Computed values

Q: What does DFT (PBE) give for double perovskite MgLa2TiO6(010) surface (slab thickness = 8.5 Å)?
A: The mean distance to the closest neighbouring atom is 2.036 Å, the height difference between the highest and lowest nuclei in the film is 7.563 Å and the shortest interatomic distance d_min is 1.844 Å.

Task: estimate the MACE-MPA-0 (machine-learned potential) result for a neutral Cd vacancy (V(Cd)) (next to 1 S and 3 Se) in Cd3S2Se (P3m1, trigonal) (24-atom simulation cell, with respect to the elemental phases).
Answer: E_f 2.62 eV

Q: What does PET-OMat-S (machine-learned potential) give for Li2CuMo2O8 (P-1, triclinic)?
A: The VRH shear modulus G is 41.55 GPa, the Hill Young's modulus E_H is 103.9 GPa, the max. Γ phonon freq. (computed cell) is 800.6 cm^-1, the Poisson's ratio from the Hill-averaged bulk and shear moduli is 0.250, the aggregate compressional wave velocity V_P is 5.239 km s⁻¹ and the shear sound speed (polycrystalline) is 3.025 km s⁻¹.

Task: estimate the HSE06@PBE result for cinnabar HgTe.
Answer: calculated energy gap 1.20 eV
Measurements on HgTe (zincblende, F-43m) find a band gap of 0.0 eV (298 K, zero-gap, direct).

Q: What does DFT (PBEsol) give for ZrCuSiP (P4/nmm, tetragonal)?
A: The a is 3.563 Å and the lattice parameter c is 9.356 Å.
Experiment gives it a = 3.567, c = 9.447 Å.

Q: What does DFT (PBEsol) give for Pt substituting for Co (Pt(Co)) (next to 2 Co, 4 Fe and 6 Ni) in Fe2Co3Ni3 (Pmmm, orthorhombic) (16.7% Pt doping)?
A: The a is 3.531 Å, the unit-cell edge length b is 3.545 Å, the lattice parameter c is 6.994 Å, the average distance from the dopant site to its 12 nearest neighbors is 2.532 Å and the relative change in mean atomic volume is 3.278 %.

Task: estimate the MACE-MPA-0 (machine-learned potential) result for MoSi2-type FeAl2(100) surface (slab thickness = 8.9 Å).
Answer: surface energy γ 2.03 J/m²

Task: estimate the DFT-LDA result for RuIrNiCu(110) surface (Pmm2, orthorhombic) (slab thickness = 4.4 Å).
Answer: WF 5.34 eV